Calculated properties

compound	space group	system	functional	remark	result	measured
Li3MgTl4	P-4m2	-	DFT-LDA	-	density of states within about 0.2 eV of the Fermi level 0.433 states/eV per atom	-
Zr3TaC2	C2/m	-	OFR2	-	energy of formation -0.69 eV/atom	-
CdHgSSe	P3m1	-	DFT-LDA	-	volume 25.8 Å³/atom	-
corundum-type Ti2O3	R-3c	+1.5% uniaxial strain along [1-100]	PET-OMat-S (machine-learned potential)	-	volume 10.6 Å³/atom	unstrained Ti2O3 (R-3c): volume = 10.44 Å³/atom (diffraction)
CrBiTe2	R-3m	at 4.5 GPa	optPBE-vdW	-	density of states within about 0.4 eV of the Fermi level 0.497 states/eV per atom; largest spin moment on one atom 2.555 μB	-
indium sulfide	R-3c	+1.8% shear strain between [11-20] and [1-100]	GLLB-SC	-	hole mass (harmonic mean over directions) 0.741 m_e	-
NbPt3	P2_1/m	at 5 GPa	GGA-PBEsol	-	volume 15.1 Å³/atom	NbPt3 (P21/m) at ambient pressure: volume = 15.35 Å³/atom (diffraction)
Li3SbO4	P-43n	-	vdW-DF3-opt2	doubtful	hole mass (harmonic mean over directions) 1.657 m_e	-
YReFe4	F-43m	-	GGA-PBEsol	-	net moment 1.23 μB/atom	-
Cu4B4TeSSe6	P1	-	HSE	-	density 5.640 g/cm³; mean distance to the nearest neighbour 2.132 Å; lattice constant a 5.284 Å; lattice constant b 6.061 Å; lattice constant c 9.825 Å	-
V2Ir3Zn	P4/mmm	-	PET-OMAD-S (machine-learned potential)	-	volume 13.5 Å³/atom	-
In4NAs2Sb	R3m	-3% uniaxial strain along [0001]	r²SCAN	-	mean transverse strain 0.939 %	-
GeIrF6	P-3	-	GGA-PBEsol	-	energy of formation -1.73 eV/atom	-
Cd4SSeTe2	P-4m2	-	WC	-	hole mass (harmonic mean over directions) 0.126 m_e	-
Cs3CuGe4	Pmmn	-	GGA-PBEsol	-	hole mass (harmonic mean over directions) 0.430 m_e; shear modulus (Hill average) 9.68 GPa; Young's modulus (Hill average) 24.69 GPa; Poisson's ratio (Hill average) 0.276; longitudinal speed of sound in a polycrystal 2.611 km/s	-
Cd2GeTe4	I-42m	-	GGA-PBEsol	doubtful	mean electron mass 0.62 m_e	-
SnMoS4	Cm	-	r2SCAN+rVV10	-	density 4.616 g/cm³; mean distance to the nearest neighbour 2.449 Å; lattice constant a 11.95 Å; lattice constant b 3.378 Å; lattice constant c 6.192 Å; β of the conventional cell 99.11 °	-
Ca4Zn2N2AsP	Pm	-	r²SCAN	-	volume 19.2 Å³/atom	-
SrCoCuGe2	I-4m2	-	MACE-MPA-0 (machine-learned potential)	-	energy of formation -0.34 eV/atom	-
TiZr2C2	Immm	-	GGA-PBEsol	-	density of states within about 0.2 eV of the Fermi level 0.509 states/eV per atom	-
LaZn2GeSb	P4/nmm	-	r²SCAN	-	energy of formation -0.45 eV/atom	-
In2BP2As	I-4m2	-	WC	-	density of states within about 0.2 eV of the Fermi level 0.070 states/eV per atom	-
ScPt2Cd	P4/mmm	at 10 GPa	PET-OMAD-S (machine-learned potential)	-	volume 16.0 Å³/atom	-
Li8Zn	I4/mmm	-	GGA-PBEsol	-	energy of formation -0.03 eV/atom	-
Ag3Sn	P63/mmc	-	r2SCAN-L	-	density of states within about 0.2 eV of the Fermi level 0.275 states/eV per atom	-
HfZrTi2O8	Cm	-	GGA-PBEsol	-	volume 12.7 Å³/atom	-
CrFe2Si3	Cmmm	-	vdW-DF2	-	density of states within about 0.2 eV of the Fermi level 0.527 states/eV per atom; spin polarisation near the Fermi level -12.53 %; largest spin moment on one atom 1.607 μB	-
YIn3B4O12	R32	at 16 GPa	GGA-PBEsol	-	volume 10.3 Å³/atom	-
Ca2Ag2PbSn3	Cm	at 0.5 GPa	AM05	-	density of states within about 0.2 eV of the Fermi level 0.347 states/eV per atom	-
CsPdC2N2Br	I4/mmm	at 8 GPa	r²SCAN	-	computed band gap 0.37 eV	-
InGa2BAs4	R3m	-	GFN1-xTB (tight binding)	without LO-TO splitting	top optical phonon 594 cm-1	-
MgO	Fm-3m	-	DFT-LDA	-	hole mass (harmonic mean over directions) 0.860 m_e	-